First-principles data

| formula | space group | system | lab value | theory | remark | result |
|---|---|---|---|---|---|---|
| Ti2CN | No. 166 | - | - | PBE | - | mean atomic volume 10 Å³ per atom |
| Zn2Mg3O5 | No. 139 | - | - | PBEsol+U | - | calculated VBM–CBM gap 2.8 eV |
| VTa3O8 | No. 10 | - | - | HSEsol | - | magnetic moment per atom 0.2 μB per atom |
| V3TaSi3Ge | No. 6 | - | - | vdW-DF-cx | doubtful: the cells may differ in a second way, such as a distortion that only some of them made, so their differences needn't come from the stated change | density of states within about 0.2 eV of the Fermi energy 0.552 states/eV per atom |
| ZnSnMg4O6 | No. 10 | at 4 GPa | - | PBEsol | - | cell length a 5.297 angstrom; b lattice parameter 3.030 angstrom; length of lattice vector c 7.703 angstrom; D_calc 5.069 g/cm³; average nearest-neighbor distance 2.107 angstrom; smallest first-neighbour distance of oxygen 2.027 angstrom |
| α-quartz GeO2 | No. 152 | -1.2% biaxial strain in the (0001) plane | unstrained GeO2 (P3221): volume = 13.53 Å³/atom (diffraction) | rigid-ion Morse (force field) | - | mean atomic volume 16 Å³ per atom |
| Re2Ag | Cmmm | - | - | PET-MAD-S 1.6 (machine-learned potential) | doubtful: it relaxed to a cell whose proportions differ from the given one's by over 8% | mean atomic volume 15 Å³ per atom |
| Nb2TiRe | P2/m | +2.4% biaxial strain in the (001) plane | - | PET-OMAD-S (machine-learned potential) | without LO-TO splitting | highest optical phonon frequency at Γ 247 1/cm |
| chalcopyrite GaAgSe2 | - | -3.6% biaxial strain in the (001) plane | - | PBEsol | - | strain-induced change in total energy 12.07 meV/atom; average in-plane stress (σxx + σyy)/2 (tensile > 0) -2.271 GPa |
| GaAlP2 | Pmn21 | - | - | MACE-MPA-0+D3(BJ) (machine-learned potential) | - | mean atomic volume 20 Å³ per atom |
| CdSnO2 | P4/nmm | at 1.5 GPa | - | r2SCAN+D3(BJ) | - | ΔV/V0 -3.368 % |
| HgCaOS | No. 186 | +1.6% biaxial strain in the (0001) plane, other dimensions held | - | r2SCAN | - | lowest Γ-point phonon frequency excluding acoustic modes (imaginary reported as negative) 16.31 1/cm |
| Ti2CaBaO6 | No. 123 | on the lattice of BaCaHf2O6 | - | LAK | doubtful | hole conductivity effective mass (directional harmonic mean) 1.370 m_0 |
| OsNbO4 | No. 65 | +2% uniaxial strain along [100] | - | MACE-MPA-0 (machine-learned potential) | doubtful: it relaxed to a cell whose proportions differ from the given one's by over 8% | strain-induced change in total energy 2.536 meV/atom; uniaxial stress σ (positive in tension) 3.563 GPa |
| InPS4 | No. 82 | -0.75% biaxial strain in the (100) plane | - | r2SCAN | without LO-TO splitting | highest optical phonon frequency at Γ 550 1/cm |
| WSTe | - | sheet, -0.5% biaxial strain in its plane | - | PBE | without LO-TO splitting | highest optical phonon frequency at Γ 386 1/cm |